First-principles data

the Au-Pd compound AuPd2 (Immm) (using the AuAg2 cell parameters) was studied in PBEsol+DMFT, where its calculated energy gap equals 0.0 eV.
Within HSE06, ordered AlSi0.75Ge0.25P (Cm) is found to have a calculated energy gap of 1.5 eV.
gallium tantalum bismuth oxide (Ga2TaBiO8) (Cmmm) was studied in PBEsol, where its calculated energy gap equals 0.2 eV.
ZnCdSe2 (P4/mmm) was studied in HSEsol, where its calculated energy gap equals 0.0 eV. Experiment gives ZnCdSe2 (alloy, F-43m) a band gap of 2.1 eV (experimental value quoted from Adachi's 2009 compilation).
the Cd-Zn compound Cd2Zn (C2/m) was studied in optB86b-vdW, where its calculated energy gap equals 0.0 eV.
YZrPt (P4/nmm) was studied in rMS-RPBEl, where its calculated energy gap equals 0.0 eV.
the V-W compound VW7 (P4/mmm) was studied in r2SCAN, where its calculated energy gap equals 0.0 eV.
ruthenium tungsten nitride (RuW2N3) (Cm) was studied in HSE06, where its calculated energy gap equals 0.0 eV.
Within PBEsol, AlB2-type MnB2 (P6/mmm) (+0.75% uniaxial strain along [1-100]) is found to have a calculated energy gap of 0.0 eV. Measurements on unstrained MnB2 (P6/mmm) find a band gap of 0 eV (a metal, no gap).
Within HSE06, SrAl2Po4 (I422) is found to have a calculated energy gap of 1.5 eV.
Within HSE06, Na3VS3Se (R3m) (using the Ag3VS3Se cell parameters) is found to have a calculated energy gap of 2.8 eV.
Within HISS, the Pd-Ag compound Pd5Ag4 (I4/mmm) is found to have a calculated energy gap of 0.0 eV.
SrCaO2 (P4/mmm) (at 4 GPa) was studied in DSH, where its calculated energy gap equals 6.5 eV.
Within rVV10, the Ba-Cu-Zn compound Ba4CuZn (P4/mmm) is found to have a calculated energy gap of 0.0 eV.
Within HSE03, Ga2S2Te (I4_1md) is found to have a calculated energy gap of 2.8 eV.
Within LDA, L12 NbRu3 (Pm-3m) (+2% strain applied along the [001] axis) is found to have a calculated energy gap of 0.0 eV. In the lab, unstrained NbRu3 (phase not stated) shows a band gap of 0 eV (a metal, no gap).